TiPd2In in P4/mmm was studied in DFT-r2SCAN, where its formation enthalpy equals -0.60 eV per atom.
In experiments on HfPdSi (Pnma), a = 6.57, b = 3.874, c = 7.565 Å (diffraction, on the paper's own axes). Within DFT-r2SCAN, HfPdSi in Pnma (biaxially strained by -3% in the (001) plane) is found to have a lattice parameter a of 6.366 Å, a unit-cell parameter b of 3.754 Å, a unit-cell parameter c of 7.734 Å, a crystallographic density Dx of 11.25 g/cm³, a mean nearest-neighbour (NN) spacing of 2.530 Å and a d_min(Pd–first shell) of 2.462 Å.
Within PET-OMat-S (machine-learned potential), ScLuZr6 in P-6m2 is found to have a Hill-averaged shear modulus GH of 44.98 GPa, a Hill-averaged Young's modulus of 113.3 GPa, an elastic stiffness c11 of 141.7 GPa, an elastic stiffness c12 of 38.95 GPa, an elastic stiffness c13 of 47.74 GPa and an elastic stiffness c33 of 153.8 GPa.
MnSe (manganese selenide) in P6_3/mmc (up-up-down-down spin configuration) was studied in mBEEF (remark: doubtful: it relaxed to a cell whose proportions differ from the given one's by over 8%), where its magnetization M equals 0.00 Bohr magnetons per atom.
Within DFT-r2SCAN, Nb3Cu in Pm-3n is found to have a crystallographic density Dx of 8.559 g/cm³, a mean nearest-neighbour (NN) spacing of 2.626 Å, a lattice parameter a of 5.102 Å and a mean bond length between the Cu site and its 12 nearest neighbours of 2.852 Å.
Within DFT-HSE06, Li2SnF6 (lithium hexafluorostannate) in P321 (+2% (10-10) biaxial strain, out-of-plane dimension fixed) is found to have an average electron effective mass of 0.75 m₀.
Within TM, BiHf5N4 in C2/m (same cell size and shape as ScHf5N4) is found to have a DOS within ~0.2 eV of EF of 0.518 states/eV per atom.
YRuH6 in C2/m was studied in DFT-PBEsol, where its DOS within ~0.2 eV of EF equals 0.263 states/eV per atom.
Within SevenNet-l3i5 (machine-learned potential), Ir8Ge in I4/mmm is found to have a V/N of 14.6 Å^3/atom.
Y2Mo2O7 in Fd-3m was studied in optPBE-vdW, where its magnetization M equals 0.36 Bohr magnetons per atom.
In2GaS in Cmcm was studied in r2SCAN+SOC, where its DOS within ~0.2 eV of EF equals 0.352 states/eV per atom.
Within PET-MAD-S 1.6 (machine-learned potential), Pd4CuIn5 in P3m1 (-1% biaxial strain in the (0001) plane) is found to have a V/N of 18.4 Å^3/atom.
Sn2SbTe2Se in Pm was studied in r2SCAN+rVV10, where its formation enthalpy equals -0.19 eV per atom.
Within DFT-PBEsol, Hf3Co4Ge4 in Immm is found to have a V/N of 14.4 Å^3/atom.
Within DFT-PBEsol, LiAgCrO4 in I-4 is found to have a static dielectric constant ε0 of 7.2.
Sr3PbSn2O9 in P-3m1 was studied in DFT-r2SCAN, where its V/N equals 14.0 Å^3/atom.